Formula	Symmetry	Case	Method	Remark	net spin moment [μB/atom]	lab value
cubic FeS	F-43m	-	PW91	-	0.26	-
monoclinic Ba3CaMn4F16	Cm	-	PBE+U	-	0.00	-
orthorhombic Co3Ni3Cd2N2	Pmmm	-	GGA-PBE	-	0.35	-
monoclinic Fe2CoPtB2	Cm	-	GGA-PBE	-	0.93	-
monoclinic VBrCl	Cm	uniaxial strain ∥ [100]: -1%	optB88-vdW	-	0.00	-
tetragonal Pr2CuS4	I4/mmm	at 1 gigapascals	GGA-PBEsol	-	0.54	-
monoclinic MnVAs2Br2	Pm	at 1.5 gigapascals	GGA-PBE	-	0.62	-
tetragonal TmNi2B2C	I4/mmm	sheared by +1.5% between the [001] and [100] axes	GGA-PBE	-	0.24	-
tetragonal Mn3Ru3Sn2	P4mm	-	GGA-PBEsol	-	1.05	-
monoclinic CuSe2O5	C2/c	(010) biaxial strain, ε = -0.75%	r2SCAN+D3(BJ)	not the ground state; doubtful	0.12	-
monoclinic FeZnAsCl	Cm	-	DFT-LDA	-	0.00	-
cubic PdFe	Pm-3m	in the unit cell of CoFe	GGA-PBE	-	1.62	unstrained Fe0.5Pd0.5 (alloy, Fm-3m): saturation moment per atom = 1.586 μB
RhCoPt2	C2/m	+1% uniaxial strain along [001]	GGA-PBE	-	0.80	-
MnZnO2	I41/amd	-	r2SCAN+rVV10	-	1.25	-
tetragonal CoCrSbO6	P4_2nm	-	PBE+U	-	0.22	-
Ba2FeSnO6	P4/mmm	-1.5% uniaxial strain along [001]	GGA-PBEsol	-	0.35	-
MnWPAs	P3m1	-	WC	not the ground state	0.46	-
Cs2FeS2O8	R-3m	-	PBE+U	-	0.00	-
trigonal Ta3Cr8Al	P3m1	-	GGA-PBE	-	0.00	-
rhombohedral IrCo2Ni	R-3m	-	GGA-PBE	not the ground state	1.14	-
MnBi2Te4	-	sheet	r2SCAN meta-GGA	-	0.71	-
cubic CoNiSi	F-43m	in the unit cell of PtNiSi	PW91	-	0.56	-
hexagonal EuV6Ge6	P6/mmm	-	PBE+U	-	0.00	-
O3-KCrS2	-	-	LDA (VWN)	-	0.75	-